Calculated properties

MACE-MPA-0 (machine-learned potential) predicts that CaMg4Sc [F-43m] has a min. optical phonon freq. at Γ (imag. as negative) of 92.92 cm^-1.
r²SCAN+D3(BJ) predicts that trigonal Hf$_{3}$S$_{3}$Se$_{7}$Zr$_{2}$ [P3m1, no. 156] ((0001)-plane biaxial strain: -1.5%) has a cell volume per atom of 23.9 A^3/atom.
Measurements on SnTe (Fm-3m) find a Poisson's ratio of 0.267 (isotropic average of measured elastic constants), a longitudinal speed of sound of 3250 m/s (ultrasonic pulse echo), a transverse speed of sound of 1750 m/s, or 1.75 km/s (ultrasonic pulse echo) and a Debye temperature of 132 K (cubic). optB88-vdW predicts that rock-salt SnTe has a Poisson's ratio ν$_{H}$ in the Hill approximation of 0.226, a polycrystalline P-wave velocity of 3.479 km/s, a transverse sound velocity v$_{t}$ of the polycrystalline aggregate of 2.070 km/s and an elastic-constant Debye temperature T$_{D}$ of 210.9 K.
Experiment gives unstrained CuI (F-43m) an electron mass of 0.3 m_e (quoted handbook value). PBEsol+D3 predicts that marshite (CuI) ((111)-plane biaxial strain: -1.5%) has a CBM effective mass of 0.17 m0.
DFT (LDA) gives tetragonal HfO$_{6}$Sr$_{2}$Ti [P4/mmm, no. 123] a formation energy per atom of -3.66 eV/atom.
DFT (r2SCAN) gives Ta2B [I4/mcm] (on the lattice of Mo2B) a DOS within ~0.2 eV of E$_{F}$ of 0.402 states/eV per atom.
DFT (r2SCAN) gives tetragonal HfN$_{5}$Nb$_{2}$Ta$_{2}$ [I4mm, no. 107] a computed VBM–CBM gap of 0.00 eV.
RPBE predicts that trigonal Cu$_{2}$GaO$_{4}$Sc [P-3m1, no. 164] has an elastic constant C$_{33}$ of 357.8 GPa, an elastic constant C$_{44}$ of 20.64 GPa, a Poisson's ratio ν$_{H}$ in the Hill approximation of 0.341, a polycrystalline P-wave velocity of 6.073 km/s, a transverse sound velocity v$_{t}$ of the polycrystalline aggregate of 2.983 km/s and an elastic-constant Debye temperature T$_{D}$ of 427.4 K.
bond-order (force field) predicts that trigonal Cd$_{4}$SeTe$_{3}$ [P3m1, no. 156] ((0001)-plane biaxial strain: -1%) has an E$_{strained}$ − E$_{unstrained}$ of 1.570 meV per atom and a half-trace of the in-plane stress tensor (compression negative) of -0.772 GPa.
HSEsol predicts that an atomically thin sheet of MoSSe has a computed VBM–CBM gap of 2.24 eV.
WC gives cubic Mn$_{2}$Se$_{4}$Zn [Fd-3m, no. 227] a DOS within ~0.4 eV of E$_{F}$ of 0.390 states/eV per atom, a degree of spin polarisation around E$_{F}$ of 78.97 % and a largest on-site spin moment of 3.848 μB.
When GeN2Zn (Pna21) is measured, the highest zone-centre phonon is 785.9 cm⁻¹ (single crystal, polarized micro-Raman). AM05 gives rhombohedral GeN$_{2}$Zn [R3m, no. 160] (remark: without LO-TO splitting) a highest-frequency Γ mode without LO–TO splitting of 761 cm^-1.